* copper gallium oxide in R3m, no. 160: GGA-PBEsol density of states within about 0.2 eV of the Fermi level 0.355 states/eV per atom, mean Fermi velocity 1.835 10⁵ m/s
* zirconium nickel silicide ZrNiSi2 in P4/mmm, no. 123: MACE-MPA-0 (machine-learned potential) lowest optical phonon at the zone centre (negative if imaginary) -70.95 cm⁻¹
* indium aluminum phosphide In4AlP5 in R3m, no. 160, under biaxial strain of -1% in the (0001) plane: GGA-PBE strain normal to the (0001) plane 0.561 %
* Al4SeS3 in P-6m2, no. 187: r²SCAN (remark: doubtful: it includes the strain energy of another functional's geometry) formation energy -0.97 eV/atom
* cadmium indate in Fd-3m, no. 227, lattice fixed to that of CdGa2O4: PBE+D3(BJ) (remark: doubtful) hole mass (harmonic mean over directions) 1.493 m_e
* Cd3S2Se in P2/m, no. 10: GGA-PBEsol volume 20.5 Å³/atom
* sodium nickel vanadium fluoride NaNiVF6 in P4_2nm, no. 102: r²SCAN net magnetic moment 0.00 μB/atom
* zirconium aluminum carbide Zr3Al3C5 in P6_3/mmc, no. 194: r²SCAN volume 12.2 Å³/atom
* platinum palladium silicide Pt3PdSi4 in Pm, no. 6, under biaxial strain of +3.6% in the (100) plane: GGA-PBEsol density of states within about 0.2 eV of the Fermi level 0.291 states/eV per atom, energy relative to the unstrained cell 33.30 meV/atom, mean in-plane stress, positive in tension 9.206 GPa
* GeSi3 in R3m, no. 160, under biaxial strain of -0.75% in the (0001) plane: Tersoff (force field) volume 20.4 Å³/atom
* copper cobalt fluoride Cu2CoF4 in P4_122, no. 91: PBE+U largest spin moment on one atom 2.790 μB
* barium copper selenide BaCu2Se2 in I4/mmm, no. 139: HSE03 calculated smallest direct gap 1.089 eV; vs measured: BaCu2Se2 (Pnma): band gap = 1.63 eV (diffuse reflectance)